crystal  space group  system  theory  remark  result  experiment
WMoCV  P3m1  -  MACE-MPA-0 (machine-learned potential)  without LO-TO splitting  highest-frequency Γ mode without LO–TO splitting 479 cm⁻¹  -
2H-SnS2  P-3m1  (0001)-plane biaxial strain: -0.75%  PBE+D3(BJ)  -  elastic stiffness c44 10.61 GPa; strain energy Es 1.297 meV per atom; average in-plane stress (tensile positive) -1.135 GPa; νH 0.239  -
NaLi2Bi  Fm-3m  -  GGA-PBEsol  -  min. optical phonon freq. at Γ (imag. as negative) 128.2 cm⁻¹; mean phonon thermal conductivity κph at a temperature of 300 K 2.030 W/(m K); mean κ_lat of the monoisotopic crystal at T = 300 K 2.057 W/(m K)  -
KN3  R-3m  -  SevenNet-l3i5 (machine-learned potential)  -  ΔEf -0.22 eV atom⁻¹  KN3 (I4/mcm): formation enthalpy -1.4 kJ/mol (298 K)
TiMoC  R3m  lattice fixed to that of WMoC  WC  -  DOS within ~0.2 eV of EF 0.720 states/eV per atom; mean Fermi velocity ⟨vF⟩ 2.605 10⁵ m/s  -
NbTiN2  R3m  -  GGA-PBEsol  -  elastic stiffness c13 192.1 GPa; elastic stiffness c33 335.9 GPa; elastic stiffness c44 68.51 GPa; direction-averaged ωp 4.863 eV; ωp (basal plane) 4.927 eV; intraband plasma energy for polarisation parallel to the c axis 4.732 eV  Ti0.5Nb0.5N (alloy, Fm-3m): plasma energy 8.67 eV (film, ellipsometry)
LaSe  Fm-3m  lattice fixed to that of LaTe  PBE+D3(BJ)  -  DOS within ~0.2 eV of EF 0.790 states/eV per atom; mean Fermi velocity ⟨vF⟩ 5.386 10⁵ m/s  -
B3 ZnO  -  -  GLLB-SC  -  electron effective mass 0.23 m_0  ZnO (P63mc): electron mass 0.24 mₑ